First-principles data

When a neutral Ni-site vacancy (4-fold site) in Sr2PtNi3Sb4 (#115) (30-site supercell) is calculated with PBEsol+DMFT, the largest lasting magnetic moment of any d shell in the paramagnetic regime is 0.125 Bohr magnetons and the max. instantaneous d moment is 0.980 Bohr magnetons.
When Mg2Ga (#155) is calculated with DFT-PBEsol, the mean atomic volume is 20.0 Å³/atom. Experimentally, Mg2Ga (P-62c) has a volume of 20.15 Å³/atom (diffraction).
When a neutral Ca-on-Ba antisite (site 1 of 2) in Ba3CaFe2O9 (#164) (30-atom supercell, elemental reference states) is calculated with r2SCAN-L (remark: doubtful: it includes the strain energy of another functional's geometry), the E_form is 0.54 eV.
We ran mBEEF on Ti2Pt2S5O3 (Cm) (remark: doubtful: it includes the strain energy of another functional's geometry) and found that its formation energy per atom is -1.12 eV per atom.
We ran DFT-HSE06 on a (010)-oriented surface of Pb4O2SBr2 (#12) (6.1-Å-thick slab) and found that its CBM depth below vacuum is 3.21 eV.
We ran DFT-HSE06 on a (100)-oriented surface of IrF4 (iridium tetrafluoride) (#43) (9.4-Å-thick slab) (remark: doubtful: it includes the strain energy of another functional's geometry) and found that its surface energy σ is 0.67 J/m².
When the (11-20) surface of LaIrZn (P-6m2) (8.6 Å film) is calculated with PET-OMat-S (machine-learned potential), the surface energy σ is 0.82 J/m².
When 2H-niobium disulfide (#194) is calculated with vdW-DF-cx, the DOS near E_F (about ±0.4 eV) is 0.716 states/eV per atom.
We ran DFT-r2SCAN on the (0001) surface of MnFe2Ni2 (R-3m) (12.0 Å film) and found that its vacuum work function is 4.49 eV.
When LaNiGe (P63/mmc) is calculated with DFT-PBEsol, the formation energy per atom is -0.72 eV per atom.
We ran DFT-HSE06 on orthorhombic nickel germanide (#62) and found that its DOS near E_F (about ±0.4 eV) is 0.226 states/eV per atom.
When SrLaO (#2) is calculated with DFT-HSE06, the DOS near E_F (about ±0.4 eV) is 0.679 states/eV per atom.